Computed values

formula  symmetry  theory  calculated Eg^dir [eV]  lab value
SiO₂  #5  rSCAN  6.507  SiO2 (P42/mnm): optical gap 8.75 eV (single crystal, 290 K, optical absorption threshold)